crystal & space group & theory & remark & volume per atom [A^3/atom] & expt. \\
\hline
SnPb4Se5S & C2/m & DFT-r2SCAN & - & 29 & - \\
monoclinic 1T'-tungsten ditelluride & - & rVV10 & - & 27 & - \\
monoclinic HfZr₃Ni₄Ge₄ & Pm & PET-OMat-S (machine-learned potential) & - & 16 & - \\
tetragonal CaZnSiGeN₄ & I4̄ & MACE-MPA-0 (machine-learned potential) & - & 12 & - \\
Li2AlPt3Pd6 & C2/m & DFT-r2SCAN & - & 14 & - \\
tetragonal Cs₂CuMnCl₆ & I4/mmm & SevenNet-0 (machine-learned potential) & - & 29 & - \\
monoclinic Ca₂AgAu₃Ge₂S₄Se₄ & P2 & DFT-PBEsol & doubtful: it relaxed to a cell whose proportions differ from the given one's by over 8% & 24 & - \\
HgSiO3 & R-3c & DFT-PBEsol & - & 10 & - \\
monoclinic Sn₂GeTeSe₃ & Cm & DFT-PBEsol & - & 26 & - \\
trigonal Be₆SeS₅ & P31m & DFT (LDA) & - & 15 & - \\
Hf & Im-3m & DFT-r2SCAN & - & 22 & Hf (P63/mmc): volume 22.35 Å³/atom (diffraction) \\
tetragonal NiPt₃Pd₈Tl₄ & I4/mmm & DFT-PBEsol & - & 16 & - \\
orthorhombic gold difluoride & Cmce & HSE06+D3(BJ) & - & 16 & - \\
cubic boron nitride & F4̄3m & DFT-HSE06 & - & 6 & volume 5.91 Å³/atom (diffraction) \\
rhombohedral NaAgTeI₆ & R3 & HSE06+D3 & - & 38 & - \\
cubic Zr₄Fe₃RuCo₁₆ & P4̄3m & DFT-PBEsol & - & 12 & - \\